DFT results

* Pr4InTe3 (Pm-3m, cubic): r²SCAN+rVV10 bulk modulus 60 GPa
* AcPaO4 (R-3m): DFT-HSE06 calculated least direct gap 5.15 eV
* Li13I17 (C2, monoclinic): r²SCAN+D4 formation energy -1.18 eV/atom
* Bi3Se4 (R-3m): r²SCAN+rVV10 formation energy -0.34 eV/atom [experiment: formation enthalpy = -204.5 kJ/mol, or -0.3028 eV/atom (powder, 298 K, EMF of concentration cells)]
* hexagonal U2Mo: r²SCAN+rVV10 bulk modulus 192 GPa
* CsWReSiN6 (I41/a), (110) surface: DFT-r2SCAN surface energy 1.31 J/m2
* ZrSn3O8 (P2/c, monoclinic): r²SCAN, at 300 K with vibrations volume at 300 K with vibrations by r2SCAN 12.13 Å³ per atom
* B2O3 (Cc): a fit to the RPA's screening (on r²SCAN's bands) inverse range of the screening 1.60 Å⁻¹
* Ca6BiS2ClF10 (I4mm): HSE06 with spin-orbit coupling spin splitting at the conduction edge in HSE06 17 meV, linear coefficient of the conduction edge's spin splitting in HSE06 1.08 eV Å, share of Rashba's pattern in the conduction edge's spins in HSE06 5 %, share of the conduction edge's spins on one axis in HSE06 71 %, overall share of the conduction edge's spins on one axis in HSE06 50 %, valley splitting of the valence edge in HSE06 0.000 meV
* Ti4C3 (R-3m, rhombohedral): DFT-PBEsol shear modulus 75 GPa, Young's modulus 199 GPa
* Ca6HfO8 (Fm-3m): DFT-HSE06 calculated least direct gap 5.85 eV
* Mg8Ru5Os3B32 (Pm, monoclinic): r²SCAN, with independent particles film's extinction coefficient k at 248 nm 2.12, film's refractive index n at 248 nm 2.66
* Sr3MgIrO6 (R-3c): DFT-HSE06 calculated band gap 1.37 eV
* Cu10Si3 (P-43m), (110) surface: DFT-r2SCAN surface energy 1.26 J/m2
* Cs2PbGe (P-42c), (102) surface: DFT-r2SCAN (remark: perhaps lowered by a distortion) surface energy 0.21 J/m2
* RbCrTiV2O8 (P-1, triclinic): Boltzmann equation in r²SCAN+U (remark: without scattering by spins) ratio of the lattice thermal conductivity in r2SCAN+U at 300 K in the best direction to that in the worst 2.9, lattice thermal conductivity in r2SCAN+U at 300 K in the worst direction 2.99 W/(m K), mean lattice thermal conductivity at 300 K by the Boltzmann equation in r2SCAN+U 5.01 W/(m K)
* KBa3Hf2Nb2O12 (P-4m2), (102) surface: r²SCAN+rVV10 surface energy 1.65 J/m2
* ScTi4N5 (C2/m, monoclinic): DFT-r2SCAN density 5.19 g/cm³, energy above competing phases 6 meV/atom, cohesive energy 6.66 eV/atom, states at Fermi level 0.35 per eV per atom
* Al2S3 (Cmc21): r²SCAN+rVV10 formation energy -1.23 eV/atom [experiment: Al2S3 (P61): formation enthalpy = -1.5 eV/atom (298 K, combustion microbomb calorimetry)]
* CuBi (Pmma, orthorhombic): r²SCAN+rVV10 spin polarisation of the current, negative for the minority spin 0.00 %, root-mean-square Fermi velocity 8.41 10⁵ m/s, lowest plasma frequency of any direction 2.10 eV, resistivity times mean free path 19.1 10⁻¹⁶ Ω m², resistivity times mean free path, along the best axis 12.5 10⁻¹⁶ Ω m², resistivity times mean free path, along the worst axis 74.2 10⁻¹⁶ Ω m²
* K3As4OBr2Cl4F7 (P1), (010) surface: DFT-r2SCAN surface energy 0.12 J/m2
* Dy2Se5 (Cmcm, orthorhombic): r²SCAN+rVV10 (remark: 4f moments left out) magnetic moment 0.00 μB/atom
* Ca6CBi2 (Fm-3m, cubic): DFT-r2SCAN calculated band gap 0.45 eV
* Na2SrO (P4/nmm, tetragonal), spin-restricted: DFT-r2SCAN formation energy -1.44 eV/atom
* SrTaS3 (Pnma, orthorhombic): DFT-PBEsol formation energy -1.48 eV/atom
* Ca3NdO4 (R-3m): DFT-r2SCAN formation energy -3.13 eV/atom
* Cs4TiSiAs4 (I222, orthorhombic), temperature: 300: DFT-r2SCAN lattice thermal conductivity along c at 300 K by the Boltzmann equation in r2SCAN 1.32 W/(m K)
* W2OsN (P63/mmc): Meep, on r²SCAN wire-grid extinction ratio at 365 nm 51.3 dB, wire-grid transmittance at 365 nm 54 %
* ordered MgSe0.5S0.5 (R-3m, rhombohedral), temperature: 300: r²SCAN+rVV10 lattice thermal conductivity in its best direction at 300 K by the Boltzmann equation in r2SCAN 5.98 W/(m K), mean lattice thermal conductivity with one isotope of each element at 300 K by the Boltzmann equation in r2SCAN 6.17 W/(m K), share of the heat-carrying phonons' scattering that is by four-phonon collisions at 300 K by the Boltzmann equation in r2SCAN 11.5 %, free path beyond which half of the heat is carried at 300 K by the Boltzmann equation in r2SCAN 15.1 nm, lattice thermal conductivity along a at 300 K by the Boltzmann equation in r2SCAN 5.98 W/(m K), lattice thermal conductivity along b at 300 K by the Boltzmann equation in r2SCAN 5.98 W/(m K)
* TlTaO3 (P21/c, monoclinic): DFT-r2SCAN calculated band gap 3.28 eV
* LaTiN2 (P4/nmm): DFT-r2SCAN formation energy -1.68 eV/atom
* ordered In0.4Al0.6As (Imm2, orthorhombic): r²SCANh magnetic moment 0.00 μB/atom